Computed values

formula  symmetry  case  measured  method  remark  theoretical band-gap energy [eV]
BaFe2S3  Cmcm  (110) surface, 6.6 Å film  bulk BaFe2S3 (Cmcm): band gap 0.16 eV (Arrhenius fit of resistivity)  LDA  doubtful  0.00
In₄PAs₂Sb  Pmm2, no. 25  -  -  HSE03  -  0.00
HfZrP₂Cl₂  Pm, no. 6  freestanding sheet, 2 layers  -  HSE06@PBE  -  1.97
Mg5Au  R32  (10-10) surface, 9.3 Å film  -  r²SCAN  -  0.00
Co₃NiCu(010)  Imm2, no. 44  3.5 Å film  -  GGA-PBE  -  0.00
Ga₂Al₂PAs₃  R3m, no. 160  -  -  GGA-PBEsol  -  1.17
Th₂Cu  -  (101) thin film, about 9 Å thick, with Ag for the outermost Cu  -  GGA-PBEsol  -  0.00
BiSbTe3  P2/m  sheet, 2 layers  -  HSE06@PBE  -  0.70
Fe₃NiP₂  Pmn2₁, no. 31  -  -  r²SCAN  -  0.00
Pt₄Se₅STe₂  -  freestanding sheet  -  LDA  -  0.00
cubic gallium monoarsenide(110)  -  12.1 Å film  bulk GaAs (sphalerite, F-43m): band gap 1.43 eV (at Γ)  HSE06@PBE  -  1.50
NbWS₂Te₂  Cm, no. 8  -  -  r2SCAN+D3(BJ)  -  0.00
W₂MoS₆  Cm, no. 8  -  -  HSE06@PBE  -  1.36
zincblende gallium(III) antimonide  -  -  band gap 0.81 eV (zincblende, 4 K)  LAK  -  0.17
ordered AlP₀.₅As₀.₅(112̄0)  R3m, no. 160  17.7 Å film  -  PW91  -  1.00
β-TaNO  P21/c  -  band gap 2.5 eV (approximate value)  HSE06@PBE  -  3.30
Sn₂BiNbO₆  R3, no. 146  freestanding sheet, 2 layers  -  r2SCAN+rVV10  -  2.03
SnGeSSe  Pmc2₁, no. 26  -  -  LDA  -  0.43
WMoC  Pna2₁, no. 33  -  -  GGA-PBE  -  0.00
MoSeTe  Cm, no. 8  -  -  rev-vdW-DF2  -  0.55
Cu6ZnBi  P-6m2  -  -  vdW-DF-cx  -  0.00
Mg₂CdZnO₄(110)  P4mm, no. 99  6.6 Å film  -  HSE06@PBE  -  2.52
CsRbNi₂Cl₆  P6̄m2, no. 187  -  -  HSE06  -  4.20
In₅GaTe₃Se₃  -  freestanding sheet  -  LDA  -  1.25
HfGeSi2N4O2  P1  -  -  PBE0@PBE  -  5.76
Al2PSb  Cm  (010) surface, 8.3 Å film  -  HSE06@PBE  -  1.64
Ge₂BiSbTe₅(010)  Cm, no. 8  6.2 Å film  -  GGA-PBEsol  -  0.82
ordered Cd₀.₅Zn₀.₅S  R3m, no. 160  -  -  HSE06  -  2.54
MgSnO₂  P2₁/m, no. 11  -  -  PBE0@PBE  -  3.28
yttrium monosulphide  -  (001) thin film, about 11 Å thick, with La for the outermost Y  -  HSE06  -  0.00
Ba2ScGaO4F2  I4/mmm  -  -  r2SCAN+rVV10  -  4.07
B20 osmium monosilicide(001)  -  7.1 Å film  bulk OsSi (cubic FeSi type, P213): band gap 0.34 eV (300 K)  GGA-PBEsol  -  0.00